## Al2S2Te (I4_1md, no. 109)
HSE06@PBE results
theoretical minimum vertical band gap: 3.682 eV

## B2 TiAl (Pm-3m)
LDA results
electronic density of states near the Fermi level (within about 0.2 eV): 1.148 states/eV per atom
average electron speed at the Fermi level: 2.648 10⁵ m/s
relative total energy (P-6m2 phase taken as zero): -17.93 meV per atom

## 4H-gallium selenide
LDA results
theoretical minimum vertical band gap: 0.541 eV
experimental value: GaSe (P63mc): band gap = 3.0 eV (film, 2 layers, 77 K, scanning tunnelling spectroscopy)

## bcc iron
LDA results
electronic density of states near the Fermi level (within about 0.2 eV): 1.018 states/eV per atom
average electron speed at the Fermi level: 4.124 10⁵ m/s
near-EF spin polarization: 37.41 %
largest on-site spin moment: 2.042 Bohr magnetons
experimental value: ordered moment = 2.175 μB (α, for Fe, 300 K, spin moment)

## chalcopyrite CdSnP2 (I-42d), on the lattice of CdSnAs2
PBEsol results
C44: 35.72 GPa
Poisson's ratio (Voigt–Reuss–Hill average): 0.198
longitudinal sound speed in the polycrystalline material: 4.128 km/s
aggregate shear-wave velocity VS: 2.533 km/s
Debye temperature from elastic constants: 274.1 K
experimental value: unstrained CdSnP2 (chalcopyrite, I-42d): Debye temperature = 264 K

## NiCo3Fe4 (Cmmm, no. 65), -1% (001) biaxial strain
LDA results
electronic density of states near the Fermi level (within about 0.2 eV): 0.949 states/eV per atom
near-EF spin polarization: -60.10 %
largest on-site spin moment: 2.615 Bohr magnetons
strain energy per atom: 2.834 meV per atom
mean in-plane stress σ∥ (positive = tensile): -4.077 GPa

## NbCrSi (P-62m)
PBEsol results
cell volume per atom: 13.7 Å³/atom

## tetragonal CsAuI3 (I4/mmm), +2.4% biaxial strain in the (100) plane
HSE06@PBE results
theoretical minimum vertical band gap: 1.266 eV
experimental value: unstrained CsAuI3 (mixed-valence double perovskite, I4/mmm): band gap = 1.31 eV (direct)

## body-centered cubic platinum
PBE results
remark: doubtful
total energy with respect to the face-centered cubic phase: 87.23 meV per atom

## ReTiSi (P-62m, no. 189), +1% uniaxial deformation along [0001]
r2SCAN results
theoretical E_gap: 0.00 eV

## L12 FeNi3
SCAN results
electronic density of states near the Fermi level (within about 0.2 eV): 0.575 states/eV per atom
average electron speed at the Fermi level: 3.980 10⁵ m/s
near-EF spin polarization: -54.94 %
largest on-site spin moment: 3.163 Bohr magnetons
experimental value: ordered moment = 2.97 μB (Cu3Au type, for Fe, ordered, neutron diffraction)

## CrWN2 (P-6m2), -1.5% biaxial strain in the (0001) plane, other dimensions held
PBEsol results
magnetic moment: 0.01 Bohr magnetons per atom

## MnFe (P4/mmm), on the lattice of MnGa
r2SCAN+rVV10 results
theoretical E_gap: 0.00 eV

## ZrSnO3 (Pm-3m, no. 221)
PBEsol results
incompressibility: 170 GPa

## Fe5Ti3 (Im-3m, no. 229), -3% (001) biaxial strain
PBEsol results
magnetic moment: 0.53 Bohr magnetons per atom

## Ruddlesden-Popper ZrBa2S4, -0.5% (001) biaxial strain
PBEsol results
frequency of the lowest Γ-point optical mode (negative values denote imaginary frequencies): -30.32 cm^-1